Computed values

Cs₄RbKSb₂ in P6̄2m by r2SCAN -> formation energy -0.5 eV/atom
Pd₂Ge in P4/nmm by PBEsol -> D(E) averaged from about 0.2 eV below to about 0.2 eV above EF 0.179 states/eV per atom
cubic SrFeO₃, uud state by HSE12s -> calculated VBM–CBM gap 0.0 eV [expt.: SrFeO3 (Pm-3m): band gap = 0.0 eV (film, ellipsometry)]
Cu₂InSeS₂ in Cc by HSE06 -> calculated VBM–CBM gap 0.0 eV
PbSi₂C₂ in R3m by HSE06 (remark: doubtful: it includes the strain energy of another functional's geometry) -> formation energy 0.5 eV/atom
MgIrAgIn in P4̄3m by PBEsol -> D(E) averaged from about 0.4 eV below to about 0.4 eV above EF 0.360 states/eV per atom, energy relative to the F4̄3m ordering -5.665 meV/atom
HfCoNiSi₃ in R3m by r2SCAN-L (remark: doubtful: it includes the strain energy of another functional's geometry) -> formation energy -0.4 eV/atom
Sr2MoCdO6 in Fm-3m, on the lattice of Sr2UCdO6 by r2SCAN+D3(BJ) -> calculated VBM–CBM gap 2.6 eV